Calculated properties

At the DFT (r2SCAN) level, CaLaCu4 (space group Immm) shows a volume of 20.1 A^3/atom.

According to DFT (r2SCAN), NbTl3Se4 (space group I-43m) has an electronic dielectric permittivity ε_el (r2SCAN meta-GGA) of 7.67.

At the hybrid DFT (HSE06) level, Ti3SnO8 (space group P2/m) shows a clamped-ion dielectric permittivity ε(∞) of 5.35, a minimum optical phonon frequency at q = 0 of -65 1/cm and a maximum zone-center phonon frequency with LO-TO splitting of 825 1/cm.

At the r²SCAN, from the Fermi surface level, NiSc2S (space group Cmcm) shows a direction-averaged plasma frequency of 3.29 eV.

According to DFT (PBEsol), Er3Ca2Te6 (space group C2/m) has a ρ(300 K) for 8 nm × 8 nm wire of 75.2 uOhm cm.

At the r²SCAN with independent particles and HSE06's gap, at 589 nm level, InKSe2 (space group I-42d) shows a birefringence Δn at 589 nm for a photon energy below the direct gap of 0.144 and a refractive index at 589 nm (for photon energies below the direct gap) of 2.43.

According to r²SCAN+rVV10, Pd3Cs2S4 (space group Fmmm) has a volume of 25.9 A^3/atom. Measurements on Pd3Cs2S4 (C2/m) find a volume of 25.94 Å³/atom (diffraction).

According to DFT (r2SCAN), the (11-22) surface plane of Mn5Si3-type Zr5Si3 (space group P63/mcm) has a surface energy σ of 1.91 J/m2.